orthorhombic (CH3NH3)2HgCl4 [No. 64] | HSE06+D3 | cell volume per atom 13.0 Å³/atom
cubic La3Se4 [No. 220] | PBEsol | cell volume per atom 25.6 Å³/atom; vs lab value: volume 26.56 Å³/atom (diffraction)
hexagonal GaPtMn [No. 194] | r2SCAN | cell volume per atom 15.1 Å³/atom; vs lab value: volume 15.08 Å³/atom (diffraction)
body-centered cubic Mo | r2SCAN | cell volume per atom 15.6 Å³/atom; vs lab value: volume 15.58 Å³/atom (diffraction)
orthorhombic TaAgK2Te4 [No. 70] | r²SCAN+rVV10 | cell volume per atom 35.8 Å³/atom
monoclinic La2O6S [No. 15] | r2SCAN | cell volume per atom 13.8 Å³/atom
monoclinic Al8Mn2Li [No. 8] | r2SCAN | cell volume per atom 14.8 Å³/atom
orthorhombic AlCdON [No. 29] | HSE06 | cell volume per atom 12.7 Å³/atom
tetragonal Co4Fe2MnGe [No. 139] | r2SCAN | cell volume per atom 11.5 Å³/atom
cubic Sr3BaO4 [No. 221] | r²SCAN+rVV10 | cell volume per atom 18.1 Å³/atom
orthorhombic SnO5S [No. 62] | HSE06 | cell volume per atom 13.2 Å³/atom
monoclinic Be2MgSe3 [No. 9] | HSE06 | cell volume per atom 19.8 Å³/atom